DFT results

Formula & Symmetry & Case & Functional & Remark & Result & experimental value \\
\hline
intermetallic IrNiGaBi(100) & Pmn2₁ & film 7.8 angstroms in thickness & r²SCAN+rVV10 & doubtful: it includes the strain energy of another functional's geometry & surface energy γ 1.20 J m⁻² & - \\
Sc₂PBr₃ & P4/mmm & - & DFT (LDA) & - & V/N 23.7 Å³ per atom & - \\
CNTSe (Cu₂NiSnSe₄) & I4̄ & Bi dopant on a Sn site, 1-in-4 replacement & DFT (PBE) & - & density of electronic states g(E) within roughly 0.4 eV on either side of the Fermi level 0.618 states/eV per atom & - \\
hafnium vanadium germanide HfVGe & - & (001) surface slab, ≈7-Å-thick layer with the outermost Ge substituted by Pb, indices in the ordered crystal's lattice basis & MS2 & - & vacuum work function 3.73 eV & - \\
rock-salt PbSe & Fm-3m & neutral Pb-on-Se antisite, 32-atom cell, Se-rich & PW91 & doubtful & defect formation energy 3.90 eV & - \\
silver niobate (AgNbO₃) & R3̄ & - & PET-OMAD-S (machine-learned potential) & - & V/N 13.2 Å³ per atom & AgNbO3 (Pbcm): volume 12.15 Å³/atom (292 K, diffraction) \\
gallium indium phosphide Ga₂InP₃ & P3m1 & Ge dopant on a Ga site (site 1 of 2), 1-in-8 replacement & B3LYP & - & calculated energy of the lowest unoccupied state relative to the highest occupied state 0.000 eV & - \\
CsRbAg2F6 & I422 & - & DFT (r2SCAN) & - & density of electronic states g(E) within roughly 0.4 eV on either side of the Fermi level 0.258 states/eV per atom; CsAgF₃–RbAgF₃ mixing energy (I4/mcm endmembers as reference) 2.390 meV per atom & - \\
Hf₂ZrTiN₄Br₄ & Fmm2 & - & DFT (LDA) & doubtful & electron effective mass 0.44 mₑ & - \\
MnPdNiAl & P4mm & (110) surface, 8.3 Å film & DFT (PBEsol) & - & vacuum work function 4.67 eV & - \\
intermetallic Fe₃Ni₂(100) & C2/m & film 5.8 angstroms in thickness & DFT (PBEsol) & - & magnetization M 1.94 Bohr magnetons per atom & - \\
cristobalite silica(100) & P4₁2₁2 & film 4.9 angstroms in thickness & DFT (PBE) & - & electron affinity 2.93 eV & SiO2 (amorphous): electron affinity 0.9 eV (300 K, approximate) \\
WMoPt2 & Pmm2 & Cr substituting for Mo, 1 in 8 & DFT (PBEsol) & - & density of electronic states g(E) within roughly 0.4 eV on either side of the Fermi level 0.673 states/eV per atom & - \\
zinc indium aluminum oxide ZnInAlO₄ & R3m & (112̄0) surface, film 8.2 angstroms in thickness & DFT (PBE) & - & surface energy γ 1.02 J m⁻² & - \\
rhombohedral Sb2Se3 & R-3m & sheet, 1 layer & HSE06+D3(BJ) & - & ionization energy 5.76 eV & Sb2Se3 (orthorhombic, Pbnm setting, Pnma): ionisation energy 5.13 eV ((100) face, XPS valence band edge and secondary electron cut-off) \\
VPd₃Ni₂Si₂Ge & Pm & - & DFT (PBE) & - & magnetization M 0.16 Bohr magnetons per atom & - \\
lithium palladium oxide Li₂PdO₂ & Immm & N dopant on an O site, 6.25% N doping & r²SCAN+D3(BJ)-ATM & - & calculated energy of the lowest unoccupied state relative to the highest occupied state 0.947 eV & - \\
magnesium aluminum antimonide Mg₄AlSb & R3̄m & (112̄0) surface, film 7.0 angstroms in thickness & DFT (PBEsol) & - & surface energy γ 0.68 J m⁻² & - \\
NiAs-type RhBi(101̄0) & P6₃/mmc & film 10.9 angstroms in thickness & DFT (PBE) & - & vacuum work function 4.31 eV & - \\
intermetallic Cu₃Al₂ & - & (001) surface slab, approximately 8 Å thick, {210} in cubic notation, with tin replacing the outermost aluminum & DFT (r2SCAN) & - & density of electronic states g(E) within roughly 0.2 eV on either side of the Fermi level 0.286 states/eV per atom & - \\
In₂AlAsSb₂ & P3m1 & - & DFT (PBEsol) & - & V/N 30.5 Å³ per atom & - \\
zinc-blende SiSn & - & neutral missing Sn atom, cell size N_atoms = 32 & DFT (PBEsol) & doubtful: the moment doesn't fit the electron count, so bands are partly filled on this k-mesh & total magnetic moment per cell 0.538 μ_B; highest spin moment of any atom 0.019 μ_B & - \\
intermetallic BaGaSn₄ & P3m1 & - & DFT (r2SCAN) & - & V/N 29.1 Å³ per atom & - \\
β-strontium disilicide(110) & - & film 7.8 angstroms in thickness & PBEsol+D3 & - & vacuum work function 3.37 eV & - \\
calcium manganese silicide CaMnSi & P4/nmm & (100) surface, film 3.9 angstroms in thickness & DFT (LDA) & - & vacuum work function 3.03 eV & - \\
ReO3-type tungsten trioxide & - & neutral native O interstitial, cell size N_atoms = 32 & DFT (PBEsol) & - & total magnetic moment per cell 2.038 μ_B; highest spin moment of any atom 1.552 μ_B & - \\
GaAl₃P₃As & Pmm2 & neutral missing P atom (site 3 of 3), 32-atom supercell, referenced to the pure elements & PBEsol+D3(BJ) & doubtful: it includes the strain energy of another functional's geometry & defect formation energy 4.11 eV & - \\
Sn₅S₂Se₃ & R3̄m & - & DFT (PBE) & - & a 4.226 angstrom; cell length c 51.73 angstrom; density 5.571 g/cm³; avg. NN distance r_NN 2.980 angstrom; shortest interatomic contact 2.941 angstrom & - \\
MoCo & P4/mmm & - & AM05 & doubtful & density of electronic states g(E) within roughly 0.2 eV on either side of the Fermi level 0.636 states/eV per atom & - \\
BiSb₃SeTe₅ & Cm & Ti dopant on a Sb site (site 3 of 3), 1-in-9 replacement & rev-vdW-DF2 & - & total magnetic moment per cell 0.996 μ_B; highest spin moment of any atom 0.799 μ_B & - \\
titanium zirconium ruthenium oxide Ti₂ZrRuO₈ & Immm & - & rVV10 & doubtful: it includes the strain energy of another functional's geometry & TiRuO₄–TiZrO₄ mixing energy (Cmmm endmembers as reference) 11.27 meV per atom & - \\
dinickel boride (Ni₂B) & I4/mcm & Pt dopant on a Ni site, 1-in-16 replacement & DFT (PBEsol) & - & density of electronic states g(E) within roughly 0.4 eV on either side of the Fermi level 0.639 states/eV per atom & - \\